Calculated properties

formula & symmetry & system & theory & calculated band gap [eV] & lab value \\
\hline
CoPdCuSn & P3m1, no. 156 & (11$\bar{2}$0) surface plane, 3.9 Å thick & HSE06 & 0.00 & - \\
Mg6SeSTe4 & Cm & - & B1WC & 2.89 & - \\
Ag$_2$CdSiS$_4$ & I$\bar{4}$2m, no. 121 & (100) surface plane, 5.5 Å thick & r²SCAN & 2.78 & bulk Ag2CdSiS4 (Pmn21): band gap 2.56 eV (powder, diffuse reflectance) \\
BaMgCuAs$_2$ & I$\bar{4}$m2, no. 119 & - & r²SCAN & 0.00 & - \\